Calculated properties

Q: What does r2SCAN+rVV10 give for orthorhombic Ag₂IBr (No. 47)?
A: The ΔEf is -0.34 eV/atom.

Task: estimate the r²SCAN result for the (111) facet of orthorhombic WMoB (No. 63).
Answer: work function φ 4.93 eV

Task: estimate the r²SCAN result for orthorhombic FeVO₃ (No. 33).
Answer: ρ 4.90 g/cm^3, decomposition energy (negative if stable) 28 meV atom⁻¹ and cohesive energy 5.73 eV/atom

Q: What does PBE give for monoclinic KSrVS₄ (No. 4)?
A: The ΔEf is -1.37 eV/atom.

Q: What does r²SCAN give for orthorhombic KAuHfTe₃ (No. 63)?
A: The atomic volume is 30.4 A^3/atom.

Q: What does HSE06 give for tetragonal CuFe₂InTe₄ (No. 121)?
A: The computed Eg^dir is 1.81 eV.

Q: What does optB86b-vdW give for trigonal ThSiI (No. 164)?
A: The atomic volume is 29.3 A^3/atom.

In experiments on PdCu4 (P42/m), the volume is 12.44 Å³/atom (diffraction).
Q: What does r²SCAN give for tetragonal PdCu₄ (No. 87)?
A: The atomic volume is 12.2 A^3/atom.

Q: What does r2SCAN+rVV10 give for orthorhombic AuTe₂Cl (No. 63)?
A: The ρ is 7.59 g/cm^3, the cohesive energy is 2.88 eV/atom and the total density of states (TDOS) at EF is 0.057 per eV per atom.

Task: estimate the r2SCAN+rVV10 result for triclinic Mn₃SBr₂Cl₃ (No. 1).
Answer: magnetic moment per atom 0.44 μ_B/atom

Task: estimate the r2SCAN+rVV10 result for tetragonal Cs₂NiI₂Br₄ (No. 139).
Answer: ΔEf -1.11 eV/atom

Q: What does r²SCAN give for orthorhombic YbLuMgSi₂ (No. 65)?
A: The K0 is 74 GPa.

Task: estimate the HSE06 result for orthorhombic MgZnTe₂ (No. 33).
Answer: computed band-gap energy 2.84 eV

Task: estimate the r²SCAN result for orthorhombic Co₂H (No. 58).
Answer: atomic volume 7.8 A^3/atom

Q: What does r2SCAN+rVV10 give for monoclinic CuGaI₄ (No. 7)?
A: The ΔEf is -0.45 eV/atom.

Q: What does r²SCAN give for cubic TaOsGe (No. 216)?
A: The magnetic moment per atom is 0.00 μ_B/atom.